Sc5Bi4Se (I4/mmm) by PBEsol + SOC -> Drude plasma frequency 2.5 eV, Fermi velocity vF (rms) 0.42 ×10⁶ m/s, electron–phonon coupling-weighted log-average phonon energy ħω_log 11 meV, ħω̄_2 14 meV, λ⟨(ħω)²⟩ 75 meV², phonon energy at 50% of the integrated e-ph coupling strength λ 9.5 meV
ThAu2Al2 (P4/nmm) by r2SCAN meta-GGA -> Drude plasma frequency 4.6 eV, Fermi velocity vF (rms) 0.68 ×10⁶ m/s, electron–phonon coupling-weighted log-average phonon energy ħω_log 11 meV, ħω̄_2 18 meV, λ⟨(ħω)²⟩ 100 meV², phonon energy at 50% of the integrated e-ph coupling strength λ 9.7 meV
Mg2PtAg (Fm-3m) by r2SCAN meta-GGA -> Drude plasma frequency 7.8 eV, Fermi velocity vF (rms) 1.13 ×10⁶ m/s, electron–phonon coupling-weighted log-average phonon energy ħω_log 11 meV, ħω̄_2 17 meV, λ⟨(ħω)²⟩ 71 meV², phonon energy at 50% of the integrated e-ph coupling strength λ 9.7 meV
Ta2PdS6 (C2/m) by PBEsol + SOC -> Drude plasma frequency 2.2 eV, Fermi velocity vF (rms) 0.49 ×10⁶ m/s, density of states at the Fermi level for both spins 0.15 per eV per atom, Eliashberg coupling constant λ 0.30, transport electron-phonon coupling constant 0.37, phonon energy at which the cumulative transport electron-phonon coupling reaches half its total 17 meV
YPtAs (P6_3/mmc) by PBEsol + SOC -> Drude plasma frequency 3.0 eV, Fermi velocity vF (rms) 0.54 ×10⁶ m/s, density of states at the Fermi level for both spins 0.23 per eV per atom, Eliashberg coupling constant λ 0.36, transport electron-phonon coupling constant 0.40, phonon energy at which the cumulative transport electron-phonon coupling reaches half its total 8.1 meV
Ba2Bi (I4/mmm) by r2SCAN meta-GGA -> plasma frequency along the a axis 2.2 eV, plasma frequency ωp along c 0.49 eV
β1-Cu3Al (Fm-3m) by r2SCAN meta-GGA -> Drude plasma frequency 9.3 eV, Fermi velocity vF (rms) 1.24 ×10⁶ m/s, density of states at the Fermi level for both spins 0.26 per eV per atom, Eliashberg coupling constant λ 0.30, transport electron-phonon coupling constant 0.34, phonon energy at which the cumulative transport electron-phonon coupling reaches half its total 12 meV
PrRu2Ge2 (I4/mmm) by r2SCAN meta-GGA -> plasma frequency along the a axis 3.6 eV, plasma frequency ωp along c 5.7 eV
Ca2NiPt2 (Immm) by PBEsol + SOC -> plasma frequency along the a axis 3.3 eV, b-axis plasma energy 3.3 eV, plasma frequency ωp along c 2.4 eV
ScRuGa3 (Pm-3m) by r2SCAN meta-GGA -> Drude plasma frequency 3.6 eV, Fermi velocity vF (rms) 0.57 ×10⁶ m/s, electron–phonon coupling-weighted log-average phonon energy ħω_log 14 meV, ħω̄_2 18 meV, λ⟨(ħω)²⟩ 99 meV², phonon energy at 50% of the integrated e-ph coupling strength λ 15 meV
Y3GaSi3 (Imm2) by r2SCAN meta-GGA -> Drude plasma frequency 3.2 eV, Fermi velocity vF (rms) 0.49 ×10⁶ m/s, density of states at the Fermi level for both spins 0.34 per eV per atom, Eliashberg coupling constant λ 0.27, transport electron-phonon coupling constant 0.29, phonon energy at which the cumulative transport electron-phonon coupling reaches half its total 18 meV
ZrZnGaAl (Pmmm) by r2SCAN meta-GGA -> plasma frequency along the a axis 5.9 eV, b-axis plasma energy 5.6 eV, plasma frequency ωp along c 5.7 eV
TiTaN (P3m1) by PBEsol + SOC -> plasma frequency along the a axis 2.7 eV, plasma frequency ωp along c 3.5 eV
La2RhIn8 (P4/mmm) by r2SCAN meta-GGA -> plasma frequency along the a axis 5.1 eV, plasma frequency ωp along c 3.2 eV
Ti3Ir2Ga3 (P-62m) by r2SCAN meta-GGA -> plasma frequency along the a axis 1.7 eV, plasma frequency ωp along c 2.8 eV
CaAuAl (Pnma) by r2SCAN meta-GGA -> Drude plasma frequency 4.0 eV, Fermi velocity vF (rms) 0.64 ×10⁶ m/s, density of states at the Fermi level for both spins 0.33 per eV per atom, Eliashberg coupling constant λ 0.27, transport electron-phonon coupling constant 0.27, phonon energy at which the cumulative transport electron-phonon coupling reaches half its total 17 meV
C15 CaAl2 (Fd-3m) by r2SCAN meta-GGA -> Drude plasma frequency 6.0 eV, Fermi velocity vF (rms) 0.85 ×10⁶ m/s, electron–phonon coupling-weighted log-average phonon energy ħω_log 25 meV, ħω̄_2 26 meV, λ⟨(ħω)²⟩ 230 meV², phonon energy at 50% of the integrated e-ph coupling strength λ 26 meV
pyrite-type CuTe2 by PBEsol + SOC -> Drude plasma frequency 3.1 eV, Fermi velocity vF (rms) 0.42 ×10⁶ m/s, density of states at the Fermi level for both spins 0.48 per eV per atom, Eliashberg coupling constant λ 0.49, transport electron-phonon coupling constant 0.52, phonon energy at which the cumulative transport electron-phonon coupling reaches half its total 8.9 meV; vs experiment: electron–phonon coupling constant = 0.5 (by McMillan's formula, from Tc and the Debye temperature)
TaTe3 (Cmcm) by r2SCAN meta-GGA -> Drude plasma frequency 3.1 eV, Fermi velocity vF (rms) 0.49 ×10⁶ m/s, density of states at the Fermi level for both spins 0.44 per eV per atom, Eliashberg coupling constant λ 0.51, transport electron-phonon coupling constant 0.50, phonon energy at which the cumulative transport electron-phonon coupling reaches half its total 11 meV
HfAu (P4/nmm) by PBEsol + SOC -> Drude plasma frequency 4.3 eV, Fermi velocity vF (rms) 0.50 ×10⁶ m/s, electron–phonon coupling-weighted log-average phonon energy ħω_log 11 meV, ħω̄_2 13 meV, λ⟨(ħω)²⟩ 47 meV², phonon energy at 50% of the integrated e-ph coupling strength λ 12 meV
Ni4Pd5 (I4/mmm) by DFT (PBEsol) -> Drude plasma energy ħω_p in the majority-spin channel 4.7 eV, density of states at the Fermi energy in the majority spin channel 0.23 per eV per atom, electron-phonon coupling strength in the majority-spin channel 0.12, electron–phonon transport coupling constant λtr for majority-spin carriers 0.10, minority-spin plasma energy 3.8 eV, minority-spin electronic density of states N_↓(EF) 1.62 per eV per atom
Sc3GeSe2 (Immm) by r2SCAN meta-GGA -> Drude plasma frequency 3.9 eV, Fermi velocity vF (rms) 0.63 ×10⁶ m/s, electron–phonon coupling-weighted log-average phonon energy ħω_log 22 meV, ħω̄_2 24 meV, λ⟨(ħω)²⟩ 130 meV², phonon energy at 50% of the integrated e-ph coupling strength λ 24 meV
AlB2-type TaB2 (P6/mmm) by PBEsol + SOC -> Drude plasma frequency 8.9 eV, Fermi velocity vF (rms) 0.94 ×10⁶ m/s, electron–phonon coupling-weighted log-average phonon energy ħω_log 24 meV, ħω̄_2 42 meV, λ⟨(ħω)²⟩ 1600 meV², phonon energy at 50% of the integrated e-ph coupling strength λ 18 meV
Zr8RhPd3 (P4/mmm) by r2SCAN meta-GGA -> plasma frequency along the a axis 4.4 eV, plasma frequency ωp along c 3.0 eV
NiSi2P3 (Imm2) by r2SCAN meta-GGA -> plasma frequency along the a axis 3.7 eV, b-axis plasma energy 2.0 eV, plasma frequency ωp along c 1.9 eV
Zr5SiSb3 (P63/mcm) by r2SCAN meta-GGA -> Drude plasma frequency 2.6 eV, Fermi velocity vF (rms) 0.35 ×10⁶ m/s, electron–phonon coupling-weighted log-average phonon energy ħω_log 17 meV, ħω̄_2 20 meV, λ⟨(ħω)²⟩ 140 meV², phonon energy at 50% of the integrated e-ph coupling strength λ 17 meV
TbCu4Al8 (I4/mmm) by r2SCAN meta-GGA -> plasma frequency along the a axis 4.5 eV, plasma frequency ωp along c 4.7 eV
W3Mo (P2/m) by PBEsol + SOC -> Drude plasma frequency 7.2 eV, Fermi velocity vF (rms) 0.84 ×10⁶ m/s, electron–phonon coupling-weighted log-average phonon energy ħω_log 20 meV, ħω̄_2 22 meV, λ⟨(ħω)²⟩ 140 meV², phonon energy at 50% of the integrated e-ph coupling strength λ 20 meV
LiRhIn2 (Fm-3m) by r2SCAN meta-GGA -> Drude plasma frequency 7.1 eV, Fermi velocity vF (rms) 0.97 ×10⁶ m/s, density of states at the Fermi level for both spins 0.35 per eV per atom, Eliashberg coupling constant λ 0.37, transport electron-phonon coupling constant 0.39, phonon energy at which the cumulative transport electron-phonon coupling reaches half its total 11 meV
ScZrBi (P4/nmm) by r2SCAN meta-GGA -> Drude plasma frequency 3.3 eV, Fermi velocity vF (rms) 0.34 ×10⁶ m/s, density of states at the Fermi level for both spins 0.86 per eV per atom, Eliashberg coupling constant λ 0.46, transport electron-phonon coupling constant 0.48, phonon energy at which the cumulative transport electron-phonon coupling reaches half its total 18 meV
ScZnSn (P6_3/mmc) by r2SCAN meta-GGA -> Drude plasma frequency 2.3 eV, Fermi velocity vF (rms) 0.50 ×10⁶ m/s, density of states at the Fermi level for both spins 0.17 per eV per atom, Eliashberg coupling constant λ 0.12, transport electron-phonon coupling constant 0.12, phonon energy at which the cumulative transport electron-phonon coupling reaches half its total 19 meV
Bi2SbTe (R-3m) by PBEsol + SOC -> Drude plasma frequency 6.9 eV, Fermi velocity vF (rms) 1.10 ×10⁶ m/s, density of states at the Fermi level for both spins 0.49 per eV per atom, Eliashberg coupling constant λ 0.74, transport electron-phonon coupling constant 0.86, phonon energy at which the cumulative transport electron-phonon coupling reaches half its total 8.9 meV